ordered Zr0.5Ti0.5Pb in Pmma, No. 51, W dopant on a Ti site (W_{Ti}), W doping level: 12.5%
functional: revPBE
density of states within about 0.4 eV of the Fermi level: 0.669 states/eV per atom

Ga4SbP3 in P-43m
functional: PET-MAD-S 1.6 (machine-learned potential)
bulk modulus: 69 GPa

ordered Hf0.5Ti0.5C in R-3m, No. 166, B dopant on a C site (B_{C}), on 1 of 14 sublattice sites
functional: PBE
substitution energy: 1.13 eV

ordered Ge0.25Si0.75 in P3, No. 143, As dopant on a Ge site (As_{Ge}) (site 3 of 3), on 1 of 9 sublattice sites
functional: GFN1-xTB (tight binding)
calculated widest gap near the Fermi level: 0.319 eV
calculated gap between filled and empty levels: 0.000 eV

ordered Hf0.5Ti0.5SSe in Pm, No. 6, two-dimensional (2D) nanosheet, 1-layer
functional: PBE+D3(BJ)
formation energy: -1.27 eV per atom

CdIn2Se4 in I-42m, No. 121, (1 0 1) face, thickness t = 5.2 Å
functional: PBEsol
surface energy: 0.35 J/m²

CuTaS3 in Pnma, (001) surface, 17.5 Å film
functional: AM05
electron affinity: 5.12 eV

GeSiW in I4mm, No. 107, neutral Ge vacancy (V_{Ge}), 27-atom supercell
functional: PBE
density of states within about 0.4 eV of the Fermi level: 0.333 states/eV per atom

ordered HgSe0.75Te0.25 in P3m1, No. 156, Ag dopant on a Hg site (Ag_{Hg}) (site 1 of 4), on 1 of 16 sublattice sites
functional: WC
remark: doubtful: it includes the strain energy of another functional's geometry
substitution energy: 0.74 eV

ordered Zr0.25Hf0.75O2 in Pmmm, No. 47, neutral Zr on the Hf site (Zr_{Hf}) (site 3 of 3), supercell size: 24 atoms, reference: pure elements
functional: SevenNet-l3i5+D3(BJ) (machine-learned potential)
formation energy: 0.77 eV

InGaP2 in P3m1
functional: PBEsol+D3(BJ)
calculated widest gap near the Fermi level: 0.897 eV
calculated gap between filled and empty levels: 0.897 eV
measured: InGaP2 (alloy, F-43m): band gap = 1.9 eV (295 K)

Nb4SiTe4 in Pbam, No. 55, two-dimensional (2D) nanosheet, 1-layer
functional: PBE+D3(BJ)
electron affinity: 4.71 eV

HfO8WZr2 in P-4m2, No. 115
functional: PET-OMat-S (machine-learned potential)
volume: 11.2 Å³ per atom

Sr2HfTiO6 in I4/m, N substituting for O (6-fold site), 16.7% N
functional: PBEsol
remark: doubtful
largest spin moment on one atom: 0.479 μB

ordered Sn1.5GeSi0.5N4 in Pm, No. 6, vanadium dopant on a Sn site (site 1 of 3), V doping level: 11.1%
functional: r2SCAN
calculated widest gap near the Fermi level: 1.280 eV
calculated gap between filled and empty levels: 0.167 eV

As2Nb in C2/m, No. 12
functional: rSCAN
remark: doubtful: it includes the strain energy of another functional's geometry
formation energy: -0.62 eV per atom

BaCa2F6 in Immm, No. 71
functional: PBE
bulk modulus: 67 GPa

B2MgO6Ti in R-3, No. 148, Al dopant on a Ti site (Al_{Ti}), on 1 of 4 sublattice sites
functional: PBE
net spin moment of the cell: 0.997 μB
largest spin moment on one atom: 0.067 μB

O4SiZr in F-43m, No. 216, (1 1 0) face, thickness t = 11.7 Å
functional: HSE06@PBE
ionization potential: 6.82 eV

BFeNi in Fmmm, No. 69, (1 1 0) face, thickness t = 3.6 Å
functional: LDA
work function: 4.61 eV

ordered Hf0.25Zr0.5Ti0.25O2 in Cmmm, No. 65, La dopant on a Zr site (La_{Zr}), La doping level: 12.5%
functional: r2SCAN
lattice constant a: 6.791 Å
lattice constant b: 6.860 Å
lattice constant c: 6.416 Å
mean distance from the doped site to its 6 nearest neighbours: 2.333 Å
change in volume per atom: 2.587 %

ordered Ge0.25Si0.75O2 in Immm, No. 71, Al dopant on a Si site (Al_{Si}) (site 1 of 2), on 1 of 9 sublattice sites
functional: PBEsol
lattice constant a: 5.491 Å
lattice constant b: 6.000 Å
lattice constant c: 6.076 Å
mean distance from the doped site to its 6 nearest neighbours: 1.872 Å
change in volume per atom: 1.177 %

B1 AsLa, (1 1 0) face, thickness t = 10.9 Å
functional: r2SCAN+D3(BJ)
density of states within about 0.2 eV of the Fermi level: 0.260 states/eV per atom

B2C2La in P4/mbm, No. 127, P dopant on a C site (P_{C}), P doping level: 12.5%
functional: PBEsol
density of states within about 0.4 eV of the Fermi level: 0.218 states/eV per atom